Simulation summary

MoRu (R-3m); DFT-PBE; ab-plane ρ × λ 4.244 10⁻¹⁶ Ω m²; ρλ along the c-axis 6.363 10⁻¹⁶ Ω m²
BiScNa2Sb (P4/nmm), ε_biax = +2.4% in the (001) plane, all other strains zero; DFT-PBE; DOS near EF (about ±0.2 eV) 0.840 states/eV per atom
CuAu-ordered AlInAs2 (P-4m2), +1.6% uniaxial strain along [110]; DFT-PBE; V/N 26.6 Å³/atom
GaMn (P4/mmm), keeping the TiGa lattice; WC; total magnetic moment per atom 1.45 μ_B/atom
CoCd2GeO5 (P2_1); PBE+U; length of lattice vector a 5.083 Å; length of lattice vector b 6.884 Å; c 6.932 Å; lattice angle β of the conventional cell 91.10 °
zinc-blende ZnS (F-43m), -1% uniaxial strain parallel to [111]; revPBE+D3(BJ); V/N 19.0 Å³/atom; vs experiment: unstrained ZnS (F-43m): volume 19.84 Å³/atom (diffraction)
ScInN2 (P4/mmm), +1% uniaxial strain along [001]; GW (G0W0@PBE); theoretical E_gap 1.13 eV
BaSnF4 (R-3m); HSE06@PBE; theoretical E_gap 4.85 eV
B3P2As (Imm2); DFT-PBEsol (remark: doubtful); electron effective mass 0.31 m₀
In6ClBr5 (C2/m); LAK; theoretical lowest direct bandgap 1.546 eV
Cu3PSb (Pmm2); DFT-PBEsol; DOS near EF (about ±0.2 eV) 0.345 states/eV per atom
rock-salt SrSe (Fm-3m); WC; electron effective mass 0.37 m₀
CuS (F-43m); rev-vdW-DF2; V/N 17.4 Å³/atom; vs experiment: CuS (P63/mmc): volume 17.04 Å³/atom (diffraction)
LiBr (P63/mmc); PET-OMAD-S+D3(BJ) (machine-learned potential); V/N 18.6 Å³/atom; vs experiment: LiBr (Fm-3m): volume 20.81 Å³/atom (diffraction)
PbGeCS (P3m1), -0.5% isotropic strain within the (0001) plane; PBE+D3; V/N 20.7 Å³/atom
Ti2SrPbO6 (Fm-3m); MACE-MPA-0+D3(BJ) (machine-learned potential); longitudinal wave speed cL in a polycrystal 6.937 km s⁻¹; shear sound speed (polycrystalline) 3.936 km s⁻¹; Debye characteristic temperature from elastic data 566.2 K
Pd3Ru2NiSi3 (Pm); DFT-PBEsol; V/N 13.2 Å³/atom
HfTiMo2CN3 (P3m1), +1.2% uniaxial strain along [1-100]; PET-OMAD-S (machine-learned potential); V/N 10.4 Å³/atom
AlCuS2 (P6_3/mmc), keeping the CuGaS2 lattice; DFT-HSE06; theoretical E_gap 2.51 eV; vs experiment: unstrained AlCuS2 (chalcopyrite, I-42d): band gap 3.49 eV (direct)
AlYO3 (R32), +1.2% uniaxial strain parallel to [1-100]; DFT-PBEsol (remark: without LO-TO splitting); highest Γ-point phonon frequency 691 cm-1
AlN (F-43m), ε_biax = +1.6% in the (001) plane, all other strains zero; DFT-PBEsol; lowest ω_opt(Γ) (< 0 if imaginary) 617.5 cm-1; average electronic part of the relative permittivity 4.703; vs experiment: unstrained AlN (zinc blende, F-43m): electronic permittivity 4.2
Be3HgS3Se (P3m1); DFT-PBE (remark: without LO-TO splitting); highest Γ-point phonon frequency 602 cm-1
In5PAs4 (Cm), -1.5% isotropic strain within the (001) plane; DFT-r2SCAN; elastic strain energy 4.019 meV/atom; average of the two in-plane principal stresses (tension taken as positive) -1.540 GPa
NiCoSi4 (P4/mmm), -3% isotropic strain within the (001) plane; DFT-PBEsol; DOS near EF (about ±0.2 eV) 0.180 states/eV per atom; elastic strain energy 16.39 meV/atom; average of the two in-plane principal stresses (tension taken as positive) -6.944 GPa
Y2ScAlN4 (P4mm); DFT (LDA); formation energy from the elements -1.89 eV per atom
Ba2ZrPbO6 (I4/m), +0.8% biaxial strain in the (001) plane; MACE-MPA-0 (machine-learned potential); V/N 16.0 Å³/atom
OsGe (P2_13), +0.8% isotropic strain within the (111) plane; GW (G0W0@PBE); theoretical lowest direct bandgap 0.681 eV
TaPtTe4 (C2/m); PBE+D3(BJ); DOS near EF (about ±0.2 eV) 0.607 states/eV per atom
Bi2OSCl2 (P-4m2); SevenNet-l3i5 (machine-learned potential); formation energy from the elements -0.74 eV per atom
NiCo2Cs3F9 (Cm); PBE+U; length of lattice vector a 10.88 Å; length of lattice vector b 6.276 Å; c 8.399 Å; lattice angle β of the conventional cell 115.5 °
scheelite WSrO4, -4.5% isotropic strain within the (001) plane; DFT-PBEsol (remark: doubtful); electron effective mass 3.27 m₀
TaNbC2 (Pmm2), on the lattice of TaNbN2; DFT (LDA); DOS near EF (about ±0.2 eV) 0.709 states/eV per atom; mean carrier speed at the Fermi energy 4.022 10⁵ m/s